ZrTiMo2Si4 in Pmm2, -1% uniaxial strain along [001]; r2SCAN; average DOS within approximately ±0.2 eV of the Fermi level 0.521 states/eV per atom; strain energy per atom 0.729 meV per atom; uniaxial stress (tension positive) -1.310 GPa
PbSi4C3Ge2 in R3m; rev-vdW-DF2; average DOS within approximately ±0.2 eV of the Fermi level 0.181 states/eV per atom
NiFe7 in C2/m, -2% isotropic strain within the (001) plane; LDA; average DOS within approximately ±0.2 eV of the Fermi level 1.216 states/eV per atom; spin polarisation near the Fermi level 7.60 %; largest atomic spin magnetic moment 1.895 μ_B; strain energy per atom 13.81 meV per atom; average in-plane normal stress (+ tensile, − compressive) -10.72 GPa
V2MnCo in P4/mmm; r2SCAN (remark: doubtful); average DOS within approximately ±0.2 eV of the Fermi level 0.557 states/eV per atom; average Fermi velocity 3.048 10⁵ m/s; spin polarisation near the Fermi level 55.97 %; largest atomic spin magnetic moment 1.378 μ_B
Sn2AgNi2 in P3m1; RPBE; average DOS within approximately ±0.2 eV of the Fermi level 0.391 states/eV per atom
SnMgNi2 in Fm-3m; PW91; average DOS within approximately ±0.2 eV of the Fermi level 0.486 states/eV per atom; average Fermi velocity 6.653 10⁵ m/s
ordered NiGe0.5Si0.5 in Pmn2_1, +3% isotropic strain within the (001) plane; PBE; average DOS within approximately ±0.2 eV of the Fermi level 0.275 states/eV per atom
PbH4 in Cmcm; PBE; average DOS within approximately ±0.2 eV of the Fermi level 0.147 states/eV per atom
SbFeO3 in R3c, nonmagnetic calculation; LAK; average DOS within approximately ±0.2 eV of the Fermi level 0.601 states/eV per atom
platinum digermanide in P6/mmm; AM05; average DOS within approximately ±0.2 eV of the Fermi level 0.678 states/eV per atom; average Fermi velocity 6.126 10⁵ m/s
Ge2SeCTe5 in P3m1; LDA (remark: doubtful); average DOS within approximately ±0.2 eV of the Fermi level 0.227 states/eV per atom
FeNbS4 in P-6m2, no spin; r2SCAN+rVV10; average DOS within approximately ±0.2 eV of the Fermi level 0.899 states/eV per atom
Ni5CoFe4 in P4/mmm, lattice fixed to that of Fe4CoPt5; PBEsol; average DOS within approximately ±0.2 eV of the Fermi level 0.958 states/eV per atom; spin polarisation near the Fermi level -62.19 %; largest atomic spin magnetic moment 2.925 μ_B
MoNbN2 in P-6m2, +2% (0001) biaxial strain, out-of-plane dimension fixed; PW91; average DOS within approximately ±0.2 eV of the Fermi level 0.499 states/eV per atom; average Fermi velocity 3.585 10⁵ m/s; strain energy per atom 19.82 meV per atom; average in-plane normal stress (+ tensile, − compressive) 14.22 GPa
fluorite-type CoSi2 in Fm-3m, -2% uniaxial strain along [111]; PBEsol; average DOS within approximately ±0.2 eV of the Fermi level 0.336 states/eV per atom; average Fermi velocity 7.493 10⁵ m/s; strain energy per atom 4.495 meV per atom; uniaxial stress (tension positive) -5.513 GPa
Pb2Co2RuMn in P-3m1, ε_[1-100] = +0.75%, uniaxial; revPBE; average DOS within approximately ±0.2 eV of the Fermi level 0.557 states/eV per atom; spin polarisation near the Fermi level 16.76 %; largest atomic spin magnetic moment 3.391 μ_B
Ga3B2P3Sb2 in R3m; LDA (remark: doubtful: the k-mesh, or the interpolation on it, may be too coarse); average DOS within approximately ±0.2 eV of the Fermi level 0.113 states/eV per atom
TiPbS3 in Pm-3m, at 3 gigapascals; PBEsol; average DOS within approximately ±0.2 eV of the Fermi level 0.319 states/eV per atom
GeSiC in Imm2, +2% (001) biaxial strain, out-of-plane dimension fixed; PBEsol; average DOS within approximately ±0.2 eV of the Fermi level 0.065 states/eV per atom; average in-plane normal stress (+ tensile, − compressive) 5.563 GPa
PbAg2Si in P6_3/mmc; PBE; average DOS within approximately ±0.2 eV of the Fermi level 0.340 states/eV per atom
TaHfC2 in P4/mmm; r2SCAN; average DOS within approximately ±0.2 eV of the Fermi level 0.250 states/eV per atom; average Fermi velocity 8.594 10⁵ m/s; arithmetic mean of the Voigt and Reuss shear moduli 219.5 GPa; VRH-averaged elastic modulus E 528.3 GPa; c11 578.0 GPa; c12 182.3 GPa [experiment: TaHfC2 (alloy, Fm-3m): Young's modulus 523.8 GPa]
cubic perovskite NbSrO3 in Pm-3m, -2.25% (001) biaxial strain, out-of-plane dimension fixed; PBEsol (remark: doubtful); average DOS within approximately ±0.2 eV of the Fermi level 0.221 states/eV per atom
WNbS4 in Cm, +2.4% (100) biaxial strain, out-of-plane dimension fixed; GFN1-xTB (tight binding); average DOS within approximately ±0.2 eV of the Fermi level 0.819 states/eV per atom; strain energy per atom 11.20 meV per atom; average in-plane normal stress (+ tensile, − compressive) 4.050 GPa
GaZn2Si in Fm-3m; r2SCAN (remark: doubtful: the k-mesh, or the interpolation on it, may be too coarse); average DOS within approximately ±0.2 eV of the Fermi level 0.405 states/eV per atom; average Fermi velocity 11.39 10⁵ m/s
ordered EuS0.5Te0.5 in P4/mmm, +2% [001] uniaxial strain, lateral dimensions fixed; PBEsol (remark: doubtful); average DOS within approximately ±0.2 eV of the Fermi level 0.051 states/eV per atom; spin polarisation near the Fermi level 98.89 %
ordered NiGe0.25Si0.75 in Amm2; r2SCAN; average DOS within approximately ±0.2 eV of the Fermi level 0.275 states/eV per atom
Sn8AuNi in C222, +3% isotropic strain within the (001) plane; PBEsol; average DOS within approximately ±0.2 eV of the Fermi level 0.474 states/eV per atom; average in-plane normal stress (+ tensile, − compressive) 2.943 GPa
W2Mo in Fmmm; PBE; average DOS within approximately ±0.2 eV of the Fermi level 0.486 states/eV per atom
divanadium nitride in I4_1/amd; PBEsol; average DOS within approximately ±0.2 eV of the Fermi level 0.883 states/eV per atom
MoNbCN in C2, -3% isotropic strain within the (001) plane; PBEsol; average DOS within approximately ±0.2 eV of the Fermi level 0.171 states/eV per atom; strain energy per atom 46.29 meV per atom; average in-plane normal stress (+ tensile, − compressive) -24.48 GPa
In5RhLa in P4/mmm; PBEsol; average DOS within approximately ±0.2 eV of the Fermi level 0.344 states/eV per atom
SnVS4 in Cmmm, at 2 gigapascals; PBEsol; average DOS within approximately ±0.2 eV of the Fermi level 0.372 states/eV per atom; spin polarisation near the Fermi level 61.59 %; largest atomic spin magnetic moment 1.083 μ_B